optB88-vdW run on monoclinic ordered WSe₀.₇₅Te₁.₂₅ in Pm, +1% biaxial strain in the (001) plane finished: volume = 26 Å³ per atom
SevenNet-0 (machine-learned potential) run on monoclinic Ge₃Bi₂Se₃Te₃ in C2/m finished: volume = 30 Å³ per atom
PBEsol run on TiB12C2 in R-3m finished: theoretical density = 2.936 g/cm^3, mean NN distance = 1.668 Å, lattice parameter a = 5.551 Å, unit-cell parameter c = 12.82 Å, average of the 2 shortest interatomic distances from the Ti site = 1.932 Å
r2SCAN run on L12 AuCu₃ finished: DOS within ~0.2 eV of EF = 0.288 states/eV per atom, average band velocity magnitude at EF = 9.079 10⁵ m/s
r2SCAN run on rhombohedral In₂Ga₂AlSb₅ in R3m, +1.5% biaxial strain in the (0001) plane finished: lowest Γ-point phonon frequency excluding acoustic modes (imaginary reported as negative) = 29.10 cm⁻¹
PBE run on rhombohedral ordered InP₀.₅Sb₀.₅ in R3m finished: heat of formation = -0.1 eV/atom
GFN1-xTB (tight binding) run on trigonal ordered Si₀.₅Ge₀.₅ in P3m1 finished: calculated smallest direct gap = 0.686 eV
PET-OMat-S (machine-learned potential) run on Fe2Co2Pt3 in I4mm finished: volume = 13 Å³ per atom
r2SCAN run on MAX-phase Mo₂GaC finished: lattice parameter a = 3.063 Å, unit-cell parameter c = 13.07 Å, theoretical density = 8.557 g/cm^3, mean NN distance = 2.275 Å, shortest Mo–neighbor distance in the first coordination shell = 2.117 Å, distance from Mo to its farthest first-shell neighbor = 2.117 Å; vs experiment: a = 3.01, c = 13.18 Å (MAX phase), density = 8.79 g/cm³ (theoretical density from lattice parameters)
PBE run on cubic Mn₃Al in Fm3̄m (remark: not the ground state) finished: lattice parameter a = 5.712 Å, theoretical density = 6.837 g/cm^3, mean NN distance = 2.473 Å; vs experiment: Mn3Al (Fm-3m): a = 5.79 Å (film, 50 nm, X-ray diffraction)
PBEsol run on Cs2AgBiBr6 in Fm-3m, -2.25% uniaxial strain along [111] finished: total (electronic + ionic) dielectric constant = 15
PBEsol run on rock-salt cadmium(II) telluride in Fm3̄m, -0.5% biaxial strain in the (001) plane finished: theoretical density = 7.484 g/cm^3, mean NN distance = 2.978 Å, shortest Cd–neighbor distance in the first coordination shell = 2.978 Å, distance from Cd to its farthest first-shell neighbor = 3.003 Å, out-of-plane strain normal to (001) = 0.356 %; vs experiment: unstrained CdTe (F-43m): density = 5.86 g/cm³ (300 K)
PBE run on ZrTi2V2N5 in Immm finished: distance from Ti to its farthest first-shell neighbor = 2.219 Å
HSE06 run on monoclinic HfV₂TiO₈ in Pm, at 8 GPa finished: calculated E_gap = 2.5 eV
PBEsol run on AlGa3O6 in Cm, -1% biaxial strain in the (010) plane finished: lattice parameter a = 12.03 Å, unit-cell edge length b = 3.024 Å, unit-cell parameter c = 5.719 Å, theoretical density = 5.464 g/cm^3, mean NN distance = 1.849 Å, shortest O–neighbor distance in the first coordination shell = 1.824 Å
MACE-MPA-0 (machine-learned potential) run on antiperovskite La₃InN in Pm3̄m finished: lowest Γ-point phonon frequency excluding acoustic modes (imaginary reported as negative) = 43.39 cm⁻¹
PBEsol run on L12 Fe3Pt in Pm-3m, +2% uniaxial strain along [001] finished: theoretical density = 12.15 g/cm^3, mean NN distance = 2.574 Å, shortest Pt–neighbor distance in the first coordination shell = 2.574 Å, distance from Pt to its farthest first-shell neighbor = 2.609 Å, mean strain normal to the load axis = -0.727 %
LDA run on trigonal W₃MoSe₇Te in P3m1, +3% uniaxial strain along [1-100], other dimensions held finished: calculated smallest direct gap = 0.793 eV
PBE run on L12 PtNi3 in Pm-3m, on the lattice of PtCu3 finished: mean NN distance = 2.636 Å, average of the 12 shortest interatomic distances from the Ni site = 2.636 Å
PBEsol run on In2GaTlTe6 in P-6m2, on the lattice of In2GaFeTe6 finished: mean NN distance = 2.741 Å, average of the 5 shortest interatomic distances from the Tl site = 2.745 Å
PBEsol run on tetragonal TiAlN₂ in P4̄m2 finished: volume = 11 Å³ per atom
rev-vdW-DF2 run on D019 Ti₃Ga, -0.75% uniaxial strain along [11-20] finished: volume = 16 Å³ per atom; vs experiment: unstrained Ti3Ga (P63/mmc): volume = 16.54 Å³/atom (diffraction)
PBE run on hexagonal VBC in P6̄m2, -1.2% biaxial strain in the (11-20) plane finished: DOS within ~0.2 eV of EF = 0.595 states/eV per atom, average band velocity magnitude at EF = 4.650 10⁵ m/s
PBEsol run on rhombohedral Li₂SbNbO₆ in R3̄ finished: volume = 11 Å³ per atom
MACE-MPA-0+D3(BJ) (machine-learned potential) run on hexagonal B₂NP in P6̄m2 finished: lowest Γ-point phonon frequency excluding acoustic modes (imaginary reported as negative) = -223.6 cm⁻¹
PBE run on Fe₂AsCl, ultrathin sheet, +0.8% uniaxial strain along a shortest lattice vector finished: DOS within ~0.2 eV of EF = 0.456 states/eV per atom, DOS spin polarization near EF = 34.59 %, largest atomic spin magnetic moment = 2.314 μB
PBE run on cubic zinc telluride finished: K0 = 45 GPa; vs experiment: bulk modulus = 51 GPa (cubic ZnS type, mean cation polyhedral modulus, equals crystal's by symmetry)
rSCAN run on cubic ordered ZnSe₀.₂₅S₀.₇₅ in P4̄3m finished: volume = 20 Å³ per atom
PBE run on Ce3Al in P63/mmc finished: heat of formation = -0.2 eV/atom; vs experiment: formation enthalpy = -108 kJ/mol, or -0.2798 eV/atom (powder, 300 K, direct isoperibol calorimetry)
r2SCAN run on monoclinic Mg₄ZrSiO₈ in C2/m (remark: doubtful: it includes the strain energy of another functional's geometry) finished: heat of formation = -3.1 eV/atom
PBE+U run on cubic Gd₆Pd₁₃Zn₄ in Im3̄m finished: volume = 19 Å³ per atom
PBE+D3(BJ) run on TaMoS2Se2 in P-6m2, -1.5% biaxial strain in the (0001) plane finished: out-of-plane strain normal to (0001) = 0.431 %